DFT results

At the r2SCAN meta-GGA level, ZrZn2Al (P4/mmm) shows a r2SCAN resistivity of a square wire of width 8 nm at room temperature of 29.3 micro-ohm cm. At the rev-vdW-DF2 level, Na2O (Fm-3m) shows a magnetic moment per atom of 0.00 μ_B/atom. At the GGA-PBEsol level, LiNaPd<sub>2</sub> (P-6m2) shows a resistivity of a square wire of width 8 nm at room temperature of 9.1 micro-ohm cm. At the r²SCAN+rVV10 level, CoH<sub>6</sub>ISr<sub>2</sub> (R3m) shows a heat of formation of -0.76 eV/atom. At the r2SCAN meta-GGA level, NaB3O5 (I-42d) shows a high-frequency dielectric constant of 2.03. At the r2SCAN meta-GGA level, Be<sub>2</sub>NaP<sub>2</sub>Rb (P-3m1) (temperature: 300) shows a Tr(κ<sub>L</sub>)/3 of the isotopically pure material at room temperature (BTE, r2SCAN functional) of 8.99 W/(m·K), a r2SCAN BTE 4ph share of heat-carrying phonon scattering at room temperature of 14 % and a cutoff MFP giving half of the total lattice thermal conductivity at room temperature by the BTE with the r2SCAN meta-GGA of 13.9 nm. At the HSE06 hybrid DFT level, defect chalcopyrite GeHg<sub>2</sub>Se<sub>4</sub> (I-4) shows an average volume per atom of 27.4 Å^3/atom. Measurements on GeHg2Se4 (I-4) find a volume of 25.93 Å³/atom (diffraction). According to r²SCAN+rVV10, pyrite FeS<sub>2</sub> has a heat of formation of -0.56 eV/atom. When it is measured, the formation enthalpy is -171.5 kJ/mol (pyrite, 298 K). At the HSE06 hybrid DFT level, BLiO<sub>4</sub>Zn<sub>2</sub> (Pmn2<sub>1</sub>) shows a calculated energy band gap of 4.86 eV. At the r2SCAN meta-GGA level, Hf2PoO6 (P-31m) shows a mass per unit volume of 9.13 g/cm3, an energy above the convex hull of competing phases of 106 meV per atom and a cohesive energy of 6.34 eV/atom. At the r2SCAN meta-GGA level, C<sub>4</sub>O<sub>4</sub>Sr (C2/c) (remark: without LO-TO splitting) shows a highest phonon wavenumber at q = 0 (without LO–TO splitting) of 1837 cm⁻¹. At the r2SCAN meta-GGA level, Rb4UO5 (I4/m) shows a magnetic moment per atom of 0.00 μ_B/atom.